{"compound": "MgCo4Zn", "space_group": "F-43m", "method": "r²SCAN", "enthalpy of formation [eV per atom]": 0.07}
{"compound": "tetragonal MgTa2Si2", "space_group": "P4/mbm", "method": "r²SCAN", "B0 [GPa]": 164}
{"compound": "rhombohedral InAlSe3", "space_group": "R3m", "method": "a fit to the RPA's screening (on r²SCAN's bands)", "screening parameter [Å⁻¹]": 1.20}
{"compound": "orthorhombic NaLaTc2O6", "space_group": "Pmn21", "method": "r²SCAN+rVV10", "enthalpy of formation [eV per atom]": -2.35}
{"compound": "cubic ReO3", "space_group": "Pm-3m", "method": "GGA-PBE", "V/N [Å³ per atom]": 13.4, "expt.": "volume = 13.02 Å³/atom (diffraction)"}
{"compound": "cubic HfNi", "space_group": "Fd-3m", "method": "r²SCAN", "enthalpy of formation [eV per atom]": -0.09, "expt.": "HfNi (Cmcm): formation enthalpy = -96.7 kJ/mol (by direct synthesis calorimetry)"}
{"compound": "rhombohedral AgRuCl6", "space_group": "R-3", "method": "r²SCAN", "theoretical density [g cm⁻³]": 3.77, "ΔE vs. competing phases [meV atom⁻¹]": -8, "E_coh per atom [eV per atom]": 2.78}
{"compound": "cubic Cu3Ru4O12", "space_group": "Im-3", "system": "no spin", "method": "r²SCAN", "B0 [GPa]": 255}
{"compound": "cristobalite-like GeSe2", "space_group": "I-42d", "method": "r²SCAN+rVV10", "computed Eg [eV]": 1.80, "expt.": "GeSe2 (amorphous): optical gap = 2.25 eV"}
{"compound": "monoclinic La2NiScO6", "space_group": "P21/c", "method": "r²SCAN", "remark": "the magnetic order is undecided", "site magnetic moment (max.) [μ_B]": 0.84, "net magnetization [T]": 0.00, "magnetic energy difference ΔE = E_other − EFM (lowest-energy other order) [meV per magnetic atom]": 0.0}
{"compound": "VBrF", "space_group": "I41md", "method": "r²SCAN+U", "net magnetization [Bohr magnetons per atom]": 0.00}
{"compound": "monoclinic Li2AlRhS4", "space_group": "P2/c", "method": "DD-r²SCANH with spin-orbit coupling", "minimum direct energy gap less the fundamental gap with the dielectric-dependent hybrid DD-r²SCANH [eV]": 0.17}
{"compound": "triclinic BePdF6", "space_group": "P-1", "method": "HSE06", "computed direct gap Eg^dir [eV]": 3.51}
{"compound": "SmRh", "space_group": "Pm-3m", "method": "r²SCAN", "remark": "4f moments left out", "net magnetization [Bohr magnetons per atom]": 0.00}
{"compound": "monoclinic Li5Ni3O8", "space_group": "Cm", "method": "HSE06", "enthalpy of formation [eV per atom]": -1.48}
{"compound": "orthorhombic Tl2PrAg3Te4", "space_group": "Pnma", "method": "r²SCAN+rVV10", "remark": "4f moments left out", "net magnetization [Bohr magnetons per atom]": 0.00}
{"compound": "NiSeO3", "space_group": "Pnma", "method": "r²SCAN", "enthalpy of formation [eV per atom]": -0.98, "expt.": "NiSeO3 (phase not stated): formation enthalpy = -135.6 kcal/mol (298 K)"}
{"compound": "hexagonal PtB (platinum monoboride)", "space_group": "P63/mmc", "method": "r²SCAN", "modulus of elasticity in shear [GPa]": 48, "Young's modulus (Y) [GPa]": 137}
{"compound": "tetragonal LiZn2AlS4", "space_group": "I-4", "method": "r²SCAN", "theoretical density [g cm⁻³]": 3.12, "ΔE vs. competing phases [meV atom⁻¹]": 13, "E_coh per atom [eV per atom]": 3.71}
{"compound": "hexagonal TbPdZn", "space_group": "P-62m", "method": "GGA-PBE", "remark": "4f moments left out", "net magnetization [Bohr magnetons per atom]": 0.00}
{"compound": "AgCdVO4", "space_group": "Cmcm", "method": "r²SCAN", "theoretical density [g cm⁻³]": 5.89, "ΔE vs. competing phases [meV atom⁻¹]": -20, "E_coh per atom [eV per atom]": 4.61}
{"compound": "monoclinic Cs2CdV2O6Cl2", "space_group": "Cm", "method": "r²SCAN", "enthalpy of formation [eV per atom]": -2.31}
{"compound": "tetragonal PbF2 (lead(II) fluoride)", "space_group": "I-42m", "method": "HSE06", "computed Eg [eV]": 5.24, "expt.": "PbF2 (cubic, Fm-3m): band gap = 5.0 eV"}
{"compound": "aragonite CaCO3", "space_group": "Pnma", "method": "r²SCAN", "theoretical density [g cm⁻³]": 2.97, "ΔE vs. competing phases [meV atom⁻¹]": -223, "E_coh per atom [eV per atom]": 6.08, "expt.": "density = 2.93 g/cm³ (aragonite, mineral specific gravity); CaCO3 (R-3c): cohesive energy = 2849.3 kJ/mol, or 5.9062 eV per atom (298 K, enthalpy of atomisation at 298.15 K)"}